| Crystal | Symmetry | System | Functional | Remark | Result | expt. |
|---|---|---|---|---|---|---|
| MnO | R-3m | biaxial ε_∥ = -1%, (0001) plane | PBE | - | strain energy 1.829 meV atom⁻¹; mean biaxial stress (tension positive) -2.630 GPa | - |
| fcc Ba | - | - | PBE | doubtful: it includes the strain energy of another functional's geometry | ΔE vs. BCC 17.02 meV atom⁻¹ | - |
| SnPbS2 | P4/mmm | - | vdW-DF-C09 | - | average volume per atom 25 A^3/atom | - |
| Pb2MgSeTe2 | P3m1 | pressurized to 3 GPa | PET-OMAD-S (machine-learned potential) | - | K_0 59 GPa | - |
| ZrSi | Cmmm | - | MS2 | doubtful: it includes the strain energy of another functional's geometry | ΔE_f -0.5 eV per atom | ZrSi (phase not stated): formation enthalpy -155 kJ/mol, or -0.802 eV/atom (298 K) |
| CaLaTi2O6 | Fm-3m | - | revPBE | - | ΔE_f -3.0 eV per atom | - |
| Pb3HfSn2S9 | Cmmm | - | r2SCAN | - | ΔE_f -0.6 eV per atom | - |
| LiTi2MnF10 | Fdd2 | - | PBE+U | - | largest atomic spin magnetic moment 4.670 Bohr magnetons | - |
| In2AlAsSb2 | Imm2 | biaxial ε_∥ = +3.6%, (100) plane | LDA | - | strain energy 22.46 meV atom⁻¹; mean biaxial stress (tension positive) 3.385 GPa | - |
| NiSi | Pmmn | - | PBEsol | - | total density of states (TDOS) at E_F 0.272 states/eV per atom; ⟨v_F⟩ 5.962 10⁵ m/s; total energy with respect to the Pnma structure 42.52 meV atom⁻¹ | - |
| K3NbO8 | I-42m | - | LDA | doubtful: it includes the strain energy of another functional's geometry | ΔE_f -1.7 eV per atom | - |
| rhombohedral perovskite KNbO3 | - | - | PBE | - | ΔE_f -2.5 eV per atom | KNbO3 (orthorhombic perovskite, Amm2): formation enthalpy -1336 kJ/mol (powder, 298 K, oxide melt solution calorimetry with thermochemical cycle) |
| Hf2SSe3 | P-3m1 | P-3m1-ordered, unlike-pair fraction 25% | PET-MAD-S 1.6+D3(BJ) (machine-learned potential) | - | K_0 35 GPa | - |
| In3AlN4 | C2/m | uniaxial [010] strain of +2%, laterally clamped | PET-MAD-S 1.6+D3(BJ) (machine-learned potential) | - | strain energy 5.463 meV atom⁻¹; axial stress under uniaxial loading (tensile positive) 7.360 GPa | - |
| HfSiO4 | Cmmm | pressurized to 3 GPa | PBEsol | - | average volume per atom 10 A^3/atom | HfSiO4 (I41/amd) at ambient pressure: volume 10.73 Å³/atom (diffraction) |
| KRuO4 | I41/a | - | PBEsol | doubtful: the average over energy may be far from the value at the Fermi level itself, and can even change the other way | electronic DOS in a window of about ±0.4 eV centered on the Fermi energy 0.537 states/eV per atom; spin polarization near the Fermi level 54.93 % | - |
| TiNbO4 | I-4m2 | - | PBE | - | average volume per atom 13 A^3/atom | - |
| In3AlAs4 | Cm | +1% axial strain in the [100] direction | PBE | - | average volume per atom 28 A^3/atom | - |
| CoPt | Pm-3m | - | PBE | - | average volume per atom 14 A^3/atom | CoPt (P4/mmm): volume 13.34 Å³/atom (diffraction) |
| AgScSTe | P1 | - | PBE | doubtful | hole conductivity effective mass (directional harmonic mean) 1.230 m₀ | - |
| BiMnTe3 | C2/m | - | r2SCAN+rVV10 | - | electronic DOS in a window of about ±0.2 eV centered on the Fermi energy 0.190 states/eV per atom; largest atomic spin magnetic moment 3.490 Bohr magnetons | - |
| W4Pt3 | I4mm | - | EAM (force field) | doubtful: it relaxed to a cell whose proportions differ from the given one's by over 8%; without LO-TO splitting | highest-frequency Γ mode without LO–TO splitting 165 cm^-1 | - |
| Ge3C | P63mc | - | PET-OMat-S (machine-learned potential) | - | K_0 82 GPa | - |
| NiCu | Pm-3m | - | PBEsol | - | ΔE_f 0.1 eV per atom | - |